La5Ge3 (P63/mcm): theory against experiment

Lattice constant a
- calculated, revPBE: 9.086 Å
- calculated, r2SCAN+rVV10: 9.003 Å
- calculated, LDA: 8.873 Å
- calculated, MS2: 8.954 Å
- calculated, PBEsol: 8.92 Å
- calculated, PBE0: 9.019 Å
- calculated, BEEF-vdW: 9.056 Å
- calculated, B3LYP: 9.116 Å
- calculated, HSE06: 9.027 Å
- calculated, HSEsol: 8.946 Å
- calculated, PBE: 9.034 Å
- calculated, r2SCAN: 9.024 Å
- calculated, r2SCAN0: 9.037 Å
- calculated, revPBE+D3: 8.928 Å
- measured: 8.958 Å (Mn5Si3 type, x-ray diffraction)
- measured: 8.946 Å (polycrystal, powder X-ray diffraction)

Lattice constant c
- calculated, r2SCAN+D4: 6.921 Å
- calculated, PBE0: 6.985 Å
- calculated, rev-vdW-DF2: 6.836 Å
- calculated, HSE06: 6.951 Å
- calculated, SCAN: 6.758 Å
- calculated, LDA: 6.625 Å
- calculated, revPBE+D3: 6.727 Å
- calculated, revPBE: 7.006 Å
- calculated, PBE: 6.938 Å
- calculated, RPBE: 7.033 Å
- calculated, BLYP: 7.182 Å
- calculated, r2SCAN0: 6.96 Å
- calculated, PBEsol: 6.756 Å
- calculated, r2SCAN: 6.975 Å
- measured: 6.878 Å
- measured: 6.893 Å (polycrystal, powder X-ray diffraction)
- measured: 6.8 Å (hexagonal)
- measured: 6.795 Å (Mn5Si3 type, x-ray diffraction)

Band gap
- calculated, PBEsol: 0.00 eV
- calculated, PBE: 0.00 eV
- calculated, PBE+D3(BJ): 0.00 eV
- calculated, LDA: 0.00 eV
- calculated, r2SCAN+D3(BJ): 0.00 eV
- calculated, r2SCAN+rVV10: 0.00 eV
- calculated, r2SCAN: 0.00 eV
- measured: 0 eV (metallic, no gap)